Simulation summary

Q: What does PBE give for RuNiAl2 (space group P4/mmm, No. 123) (uniaxially strained by +1.2% along [001]) (remark: doubtful: it includes the strain energy of another functional's geometry)?
A: The elastic strain energy is -2.676 meV/atom.

Q: What does PBEsol give for ordered PdTe0.5Se0.5 (space group P-6m2, No. 187) (at a pressure of 1 GPa)?
A: The (V − V0)/V0 is -1.302 %.

Q: What does HSE06@PBE give for GaBNAs (space group P-6m2, No. 187) (uniaxially strained by -1% along [11-20])?
A: The calculated direct band gap is 1.204 eV.

Q: What does HSE06@PBE give for Bi2O2S (space group I4/mmm)?
A: The calculated bandgap energy is 1.5 eV.

Task: estimate the WC result for wurtzite BAs (space group P63mc, No. 186) (ε_biax = +2% in the (0001) plane, all other strains zero).
Answer: elastic strain energy 11.98 meV/atom and mean in-plane normal stress in the tension-positive convention 7.149 GPa

Q: What does HSE06@PBE give for CsCdClI2 (space group Pmmm) (+1% biaxial strain in the (010) plane)?
A: The calculated bandgap energy is 2.5 eV.

Task: estimate the HSE06@PBE result for ordered Mg0.5Cd0.5S0.25Se0.25Te0.5 (space group Pmm2, No. 25) (biaxial ε∥ = -1%, (001) plane).
Answer: calculated bandgap energy 1.8 eV

Task: estimate the PBE result for a two-dimensional crystal of ordered Sb2Se1.5Te1.5.
Answer: E_vac − E_CBM 4.6 eV

Task: estimate the SevenNet-0 (machine-learned potential) result for Ag2Cl3 (space group R-3c, No. 167).
Answer: ΔEf -0.5 eV per atom

Task: estimate the r²SCANh result for Tl3VSe4 (space group I-43m, No. 217).
Answer: calculated direct band gap 2.253 eV

Q: What does AM05 give for a two-dimensional crystal of ordered Cd0.75Zn0.25I2 (remark: doubtful)?
A: The electron effective mass m* is 0.40 m₀.

As measured, NbN (phase not stated) has a formation enthalpy of -1.22 eV/atom (298 K).
Q: What does SevenNet-l3i5 (machine-learned potential) give for δ-NbN?
A: The ΔEf is -0.9 eV per atom.

When KNbO3 (orthorhombic perovskite, Amm2) is measured, the formation enthalpy is -1336 kJ/mol (powder, 298 K, oxide melt solution calorimetry with thermochemical cycle).
Q: What does PBEsol give for rhombohedral perovskite KNbO3?
A: The ΔEf is -2.6 eV per atom.

Q: What does SCAN give for SnSi7 (space group P3m1)?
A: The DOS within ~0.2 eV of EF is 0.074 states/eV per atom.

Task: estimate the LDA result for ordered Sn0.5Ge0.5Se (space group R-3m, No. 166).
Answer: volume 23 Å^3/atom

Measurements on unstrained BaSe (Fm-3m) find a band gap of 3.58 eV.
Q: What does GW (G₀W₀@PBE) give for BaSe (space group Fm-3m, No. 225) (with the lattice vectors of BaS)?
A: The calculated bandgap energy is 2.8 eV.